According to PBE0@PBE, GeSiO4 (C2) (at 6 GPa) has a theoretical band gap of 7.1 eV.
At the revTPSS level, CdMgC2S6 (R-3) (-0.5% biaxial strain in the (0001) plane) shows a mean electron mass of 0.51 m_e.
According to PBE+D3(BJ), Sn3Zn2O8 (C2/m) (pressure: 3 GPa) has a theoretical band gap of 1.3 eV.
At the PBE level, TiHfN2 (P-6m2) shows a density of states within about 0.2 eV of the Fermi level of 0.261 states/eV per atom.
According to PBE, CoFeB2 (Pmn2_1) has a net moment of 0.3 μB/atom.
According to PET-OMAD-S (machine-learned potential), Al2GaP2As (P3m1) has a volume of 21 Å³/atom.
According to PBEsol, NbTaZr2Si4 (P2/m) ((100) in-plane biaxial strain of +2%) has a density of states within about 0.2 eV of the Fermi level of 0.550 states/eV per atom, an energy relative to the unstrained cell of 3.672 meV/atom and a mean in-plane stress, positive in tension of 1.818 GPa.
At the SevenNet-0 (machine-learned potential) level, a two-dimensional crystal of ZrSSe (biaxial in-plane strain ε = +1%) (remark: without LO-TO splitting) shows a top optical phonon of 304 cm-1.
At the PBE level, TaHfSi (Pnma) (with the lattice vectors of HfMoSi) shows a density of states within about 0.4 eV of the Fermi level of 0.491 states/eV per atom.
At the SevenNet-0 (machine-learned potential) level, Ni2PdRuGe4 (Pm) shows a bulk modulus of 135 GPa.
At the PET-OMAD-S (machine-learned potential) level, InYN2 (P4/mmm) shows a shear modulus (Hill average) of 102.3 GPa, a Young's modulus (Hill average) of 253.6 GPa, an elastic constant C11 of 312.4 GPa, an elastic constant C12 of 79.04 GPa, an elastic constant C13 of 95.15 GPa and an elastic constant C33 of 294.9 GPa.
According to PBE, a two-dimensional crystal of PtZrSe2Te2 (remark: doubtful) has a work function of 4.4 eV.
At the PBE level, Cd3ZnSe4 (P3m1) (remark: doubtful: it includes the strain energy of another functional's geometry) shows an energy of formation of -0.6 eV/atom.
At the LDA level, GaTlS2 (P-6m2) (remark: doubtful: the gap is so narrow that the bands may be inverted) shows a hole mass (harmonic mean over directions) of 0.184 m_e.
According to PBEsol, GaCdCuO3 (P3m1) (remark: doubtful: the average over energy may be far from the value at the Fermi level itself, and can even change the other way) has a density of states within about 0.2 eV of the Fermi level of 0.548 states/eV per atom.
According to vdW-DF-cx, Sc2GaAlO6 (Cm) has a volume of 11 Å³/atom.
At the PBEsol level, HfZr3O8 (Amm2) ((001) in-plane biaxial strain of -1.5%) shows an energy relative to the unstrained cell of 9.331 meV/atom and a mean in-plane stress, positive in tension of -8.964 GPa.
According to PET-OMAD-S (machine-learned potential), NbBiAs2I2 (Imm2) has a shear modulus (Hill average) of 10.70 GPa and a Young's modulus (Hill average) of 26.14 GPa.
According to HSE06+D3(BJ), Al2GaBN4 (P-6m2) (pressure: 1 GPa) has a theoretical band gap of 3.1 eV.
According to PBE, YPbPS (P4/mmm) (-1.5% biaxial strain in the (001) plane) has an energy relative to the unstrained cell of 7.090 meV/atom and a mean in-plane stress, positive in tension of -3.136 GPa.
At the HSE06 level, AlGa2ScO6 (Cm) (pressure: 5 GPa) shows a theoretical smallest direct gap of 4.806 eV.
According to HSE06@PBE, Hf3Si3N8 (C2) (pressure: 10 GPa) has a theoretical smallest direct gap of 2.983 eV.
At the PBE level, Ti2SnPbO6 (P4/mmm) (with the lattice vectors of PbSnZr2O6) (remark: doubtful) shows a hole mass (harmonic mean over directions) of 0.495 m_e.
According to PBEsol+D3(BJ), SnCdO2 (P4/nmm) (with the lattice vectors of MgSnO2) has a theoretical smallest direct gap of 0.866 eV.
At the PET-OMat-S (machine-learned potential) level, GaIn3PSb2As (Pmm2) (uniaxial strain ∥ [001]: -2%) shows a lowest optical phonon at the zone centre (negative if imaginary) of 43.59 cm⁻¹.
According to PBE+D3(BJ), demicheleite-(Br) (BiSBr) (Pnma) has a mean electron mass of 0.38 m_e.
At the GW (G₀W₀@PBE) level, Al2GaN3 (Immm) shows a theoretical smallest direct gap of 4.245 eV. In experiments on Al2GaN3 (alloy, P63mc), the band gap is 4.87 eV (film, optical transmittance and reflectance).
At the GW (G₀W₀@PBE) level, SnGeO4 (P-42_1m) shows a theoretical smallest direct gap of 1.956 eV.
At the HSE06@PBE level, Zr3GeO8 (Cmmm) shows a theoretical band gap of 4.0 eV.
At the PBEsol level, S phase (Al2CuMg) (+0.75% shear, axes [100] and [010]) shows a density of states within about 0.2 eV of the Fermi level of 0.275 states/eV per atom.
According to r2SCAN, AlMoB MAB phase has a lattice constant a of 3.206 Å, a lattice constant b of 13.97 Å, a lattice constant c of 3.100 Å, a density of 6.401 g/cm³, a mean distance to the nearest neighbour of 2.157 Å and a shortest distance from Al to its first shell of neighbours of 2.305 Å. In the lab, it shows a = 3.212, b = 13.985, c = 3.102 Å (diffraction, on the paper's own axes) and a density of 6.373 g/cm³.
At the LDA (VWN) level, MoWTe4 (Pmma) (remark: doubtful) shows a hole mass (harmonic mean over directions) of 1.476 m_e.